- B2 TiIr: MS-B86bl density of states within about 0.2 eV of the Fermi level 1.638 states/eV per atom
- Cu2Sn (No. 225): DFT-r2SCAN density of states within about 0.2 eV of the Fermi level 0.373 states/eV per atom, mean Fermi velocity 11.42 10⁵ m/s
- ordered Hf3Te0.5Se1.5 (No. 38), +1% biaxial strain in the (001) plane: DFT (LDA) density of states within about 0.2 eV of the Fermi level 0.388 states/eV per atom
- La2NiZn (No. 38), -1.5% biaxial strain in the (001) plane: DFT-HSE06 density of states within about 0.2 eV of the Fermi level 0.714 states/eV per atom, mean Fermi velocity 2.513 10⁵ m/s, energy relative to the unstrained cell 1.914 meV/atom, mean in-plane stress, positive in tension -0.756 GPa
- TaCuGa2 (P4/mmm): MS1 density of states within about 0.2 eV of the Fermi level 0.222 states/eV per atom, mean Fermi velocity 7.652 10⁵ m/s
- Mn2FeRu (Pmm2), at 4 GPa: WC density of states within about 0.2 eV of the Fermi level 1.124 states/eV per atom, mean Fermi velocity 3.302 10⁵ m/s
- In4NAs3 (No. 38): r²SCAN+SOC density of states within about 0.2 eV of the Fermi level 0.117 states/eV per atom
- Hf3SnH (No. 221): DFT-r2SCAN density of states within about 0.2 eV of the Fermi level 0.787 states/eV per atom, Drude plasma energy (mean over directions) 3.417 eV, resistivity times mean free path, ρλ (mean over directions) 13.77 10⁻¹⁶ Ω m²
- MnO2 (Pnnm): OFR2 density of states within about 0.2 eV of the Fermi level 0.081 states/eV per atom, largest spin moment on one atom 2.523 μB; vs experiment: MnO2 (P42/mnm): ordered moment 2.34 μB (for Mn)
- γ′-Co4N, +1.6% biaxial strain in the (001) plane: DFT (LDA) density of states within about 0.2 eV of the Fermi level 1.453 states/eV per atom, spin polarisation near the Fermi level -75.59 %, largest spin moment on one atom 1.858 μB; vs experiment: Co4N (Pm-3m): ordered moment 1.75 μB (film, for Co, 17 K, polarised neutron reflectivity at 0.5 T)
- Zn2Al (No. 12), on the lattice of Au2Al: optB88-vdW density of states within about 0.2 eV of the Fermi level 0.344 states/eV per atom
- ordered Ti0.5Zr0.5WSi (No. 107): DFT (LDA) density of states within about 0.2 eV of the Fermi level 0.515 states/eV per atom